Nb2CP MAX phase; BLYP; ΔH_f: -0.79 eV/atom
trigonal ZrWN [P3m1, #156]; PET-MAD-S 1.6 (machine-learned potential); ΔH_f: -0.67 eV/atom
Li3Al2 [R-3m]; DFT-PBE; ΔH_f: -0.19 eV/atom
orthorhombic MoPt [Pmma, #51]; TPSS (remark: doubtful: it includes the strain energy of another functional's geometry); ΔH_f: -0.33 eV/atom
CuAu-ordered Ga0.5Al0.5N; DFT-PBE; ΔH_f: -0.86 eV/atom
MgGeP2 [P3m1]; PET-MAD-S 1.6 (machine-learned potential); ΔH_f: -0.25 eV/atom
C15 ZrMo2 [Fd-3m, #227]; WC; ΔH_f: -0.13 eV/atom [experimental value: formation enthalpy -17.4 kJ/mol (powder, high-temperature direct synthesis calorimetry)]
MgGeO2 [R-3m]; DFT-PBEsol; ΔH_f: -1.70 eV/atom
monoclinic ordered Ba1.5Sr0.5NBr [Pm, #6]; DFT (LDA) (remark: doubtful: it includes the strain energy of another functional's geometry); ΔH_f: -1.52 eV/atom
tetragonal CsN2 [I4/mmm, #139]; DFT-PBE (remark: doubtful: it includes the strain energy of another functional's geometry); ΔH_f: -0.15 eV/atom
YAlN2 [P3m1]; DFT (LDA); ΔH_f: -1.52 eV/atom
Pt7Li [Fm-3m]; DFT-PBE; ΔH_f: -0.26 eV/atom
tetragonal TiWPtCu [P4mm, #99]; DFT-PBEsol; ΔH_f: -0.17 eV/atom
tetragonal TiMoC [I41md, #109]; DFT-r2SCAN; ΔH_f: -0.47 eV/atom
hexagonal SrGa2 [P6/mmm, #191]; SCAN (remark: doubtful: it includes the strain energy of another functional's geometry); ΔH_f: -0.60 eV/atom
rock-salt HfN; DFT-PBE; ΔH_f: -1.75 eV/atom [experimental value: formation enthalpy -369.4 kJ/mol (NaCl type)]
trigonal BaAlGeH [P3m1, #156]; PET-OMAD-S (machine-learned potential); ΔH_f: -0.55 eV/atom
HfZrSiN3 [I4mm]; DFT-r2SCAN; ΔH_f: -1.14 eV/atom
tetragonal BInN2 [I-42d, #122]; PET-OMat-S (machine-learned potential); ΔH_f: -0.28 eV/atom
tetragonal PbTiO3 [P4mm, #99]; DFT (LDA) (remark: doubtful: it includes the strain energy of another functional's geometry); ΔH_f: -2.60 eV/atom [experimental value: formation enthalpy -1145.2 kJ/mol, or -2.3738 eV/atom (tetragonal, 298 K)]
trigonal ZrNbC2 [P-3m1, #164]; DFT-PBEsol; ΔH_f: -0.30 eV/atom
rock-salt ZnSe; PET-OMat-S (machine-learned potential); ΔH_f: -0.40 eV/atom [experimental value: ZnSe (stilleite, F-43m): formation enthalpy -163 kJ/mol]
tetragonal Sc2InN3 [I4/mmm, #139]; DFT (LDA); ΔH_f: -1.74 eV/atom
hexagonal TiMo2CN2 [P-6m2, #187]; SevenNet-0 (machine-learned potential); ΔH_f: -0.64 eV/atom
tetragonal AgMo3 [P4/mmm, #123]; DFT-PBE; ΔH_f: 0.43 eV/atom
Ge3Si [P-4m2]; revPBE; ΔH_f: 0.02 eV/atom
tetragonal TiTaC2 [P4/mmm, #123]; PET-OMAD-S (machine-learned potential); ΔH_f: -0.89 eV/atom
zircon-type YPO4; rSCAN; ΔH_f: -3.37 eV/atom
O3-NaRhO2; DFT-PBE; ΔH_f: -1.08 eV/atom
trigonal GaB2N2P [P3m1, #156]; DFT-r2SCAN; ΔH_f: -0.47 eV/atom
InAl2P2As [P3m1]; WC (remark: doubtful: it includes the strain energy of another functional's geometry); ΔH_f: -0.41 eV/atom
B11 TiAu [P4/nmm, #129]; rev-vdW-DF2; ΔH_f: -0.49 eV/atom